Simulation summary

## tetragonal Ba2ZrTiO6 (space group P4mm, tetragonal), neutral titanium vacancy (V_{Ti}), 40-atom supercell
DFT-LDA results
calculated widest band gap in the vicinity of the Fermi level: 2.729 eV
calculated E_LUMO − E_HOMO: 0.000 eV
experimental value: undoped Ba2ZrTiO6 (alloy, Pm-3m): band gap 3.3 eV (diffuse reflectance)

## double perovskite LiLa2TaO6, (010) face, film thickness 11.5 Å
HSE06@PBE results
VBM depth below vacuum: 6.70 eV

## antifluorite dilithium selenide, chlorine replacing selenium (Cl_{Se}), substitution level 1/16
r2SCAN meta-GGA results
remark: doubtful
net spin magnetic moment per cell: 0.075 Bohr magnetons
largest on-site spin moment: 0.001 Bohr magnetons

## tetragonal BiNbO4 (bismuth orthoniobate) (space group I41/amd, tetragonal)
GGA-PBEsol results
formation energy from the elements: -2.11 eV per atom